Volume, by material and method

C16H10CdCl2N10S2 (P-1)
- calculated, r²SCAN+rVV10: 12.43 Å³/atom
- measured: 13.09 Å³/atom (298 K, diffraction)

Rb3NiF7 (P4/mbm)
- calculated, r²SCAN: 16.68 Å³/atom
- calculated, r²SCAN+U: 16.69 Å³/atom
- measured: 16.95 Å³/atom (diffraction)

UTl3 (Pm-3m)
- calculated, r²SCAN: 26.93 Å³/atom
- calculated, PBEsol+U: 25.2 Å³/atom
- calculated, MACE-MPA-0 (machine-learned potential): 27.04 Å³/atom
- calculated, GGA-PBEsol: 25.2 Å³/atom
- measured: 25.76 Å³/atom (diffraction)
- measured: 25.54 Å³/atom (diffraction)

weberite Na2MnCrF7
- calculated, r²SCAN+U: 12.98 Å³/atom
- measured: 13.13 Å³/atom (diffraction)

C4H8N2NiO6 (P21/c)
- calculated, r²SCAN+U+rVV10: 10.09 Å³/atom
- measured: 10.49 Å³/atom (233 K, diffraction)

Ba2HgS5 (Pnma)
- calculated, LDA: 25.62 Å³/atom
- calculated, r²SCAN: 28.11 Å³/atom
- calculated, HSEsol: 26.95 Å³/atom
- calculated, HSE: 28.21 Å³/atom
- calculated, B3LYP: 30 Å³/atom
- calculated, GGA-PBEsol: 26.7 Å³/atom
- calculated, GGA-PBE: 28.63 Å³/atom
- calculated, PBE0: 28.2 Å³/atom
- measured: 27.67 Å³/atom (293 K, diffraction)

CoF2 (P42/mnm)
- calculated, GGA-PBEsol: 11.34 Å³/atom
- calculated, LDA: 10.59 Å³/atom
- calculated, HSE: 11.8 Å³/atom
- calculated, r²SCAN: 11.54 Å³/atom
- calculated, PET-OMat-S (machine-learned potential): 12.11 Å³/atom
- calculated, vdW-DF3-opt2: 11.58 Å³/atom
- calculated, revTPSS: 11.77 Å³/atom
- calculated, r²SCAN+rVV10: 11.42 Å³/atom
- measured: 11.68 Å³/atom (diffraction)
- measured: 11.68 Å³/atom (diffraction)
- measured: 11.68 Å³/atom (293 K, diffraction)
- measured: 11.69 Å³/atom (diffraction)

Rb2CO3 (Pnma)
- calculated, r²SCAN+rVV10: 17.19 Å³/atom
- calculated, r²SCAN: 17.75 Å³/atom
- measured: 19.13 Å³/atom (diffraction)

Li2Ge4O9 (Pca21)
- calculated, r²SCAN: 11.44 Å³/atom
- calculated, HISS: 11.37 Å³/atom
- calculated, SevenNet-0 (machine-learned potential): 11.92 Å³/atom
- calculated, HSE: 11.53 Å³/atom
- calculated, GGA-PBEsol: 11.49 Å³/atom
- measured: 11.36 Å³/atom (90 K, diffraction)
- measured: 11.36 Å³/atom (150 K, diffraction)

Pr5Si3N9 (Cmce)
- calculated, r²SCAN: 14.1 Å³/atom
- measured: 13.71 Å³/atom (293 K, diffraction)

BaH2SiP4O14 (P-1)
- calculated, r²SCAN: 11.72 Å³/atom
- measured: 11.63 Å³/atom (diffraction)

C7H7N3OS (P-1)
- calculated, r²SCAN+rVV10: 10.05 Å³/atom
- measured: 10.38 Å³/atom (100 K, diffraction)